First-principles data

* W₂Ta₂S₅Se₃ (P3m1, #156): r2SCAN+rVV10 electronic DOS in a window of about ±0.4 eV centered on the Fermi energy 0.328 states/eV per atom
* ordered Hf₀.₅Zr₀.₅Se₅, nanosheet, under an in-plane biaxial strain of +1%: LDA (remark: doubtful) vacuum work function 5.29 eV
* ferberite (FeWO₄) (P2/c, #13), FM ordering: GGA-PBEsol unit-cell edge length a 4.646 Å, cell parameter along the b axis 5.659 Å, c-axis length 4.930 Å, density 7.780 g/cm^3, average nearest-neighbor distance ⟨dNN⟩ 1.896 Å, lattice parameter β (conventional cell) 90.42 deg; vs observed: FeWO4 (P2/c): a = 4.742, b = 5.716, c = 4.971 Å (single crystal, 300 K, single-crystal XRD, on the paper's own axes); FeWO4 (ferberite, P2/c): density 7.5 g/cm³ (natural mineral)
* Ti₂S₂TeSe (P3m1, #156): HSE calculated energy gap 0.00 eV